Calculated properties

Q: What does LDA give for Cd6PAs3 (R-3m)?
A: The volume per atom is 23.9 Å³/atom.

Q: What does PBE+D3 give for monoclinic AlInAsSb (Pm, No. 6) (under uniaxial strain of +2.25% in the [100] direction, other dimensions fixed)?
A: The strain energy per atom is 4.191 meV/atom and the axial stress under uniaxial loading (tensile positive) is 1.996 GPa.

When TaC (Fm-3m) is measured, the volume is 11.04 Å³/atom (diffraction).
Task: estimate the GGA-PBEsol result for rock salt tantalum(IV) carbide (Fm-3m, No. 225).
Answer: volume per atom 10.9 Å³/atom

Q: What does HSE06@PBE give for a 2D slab of Ga4N3Cl3 (uniaxial strain εxx = +1%, x ∥ shortest lattice vector) (remark: doubtful)?
A: The ionization potential is 7.50 eV.